DFT results

La4MnOS6 [P63mc] by r2SCAN meta-GGA → formation energy -2.47 eV/atom
CoSb₃ skutterudite by r²SCAN+rVV10 → formation energy -0.15 eV/atom; vs experimental value: formation enthalpy -66 kJ/mol (298 K, thermochemical tables)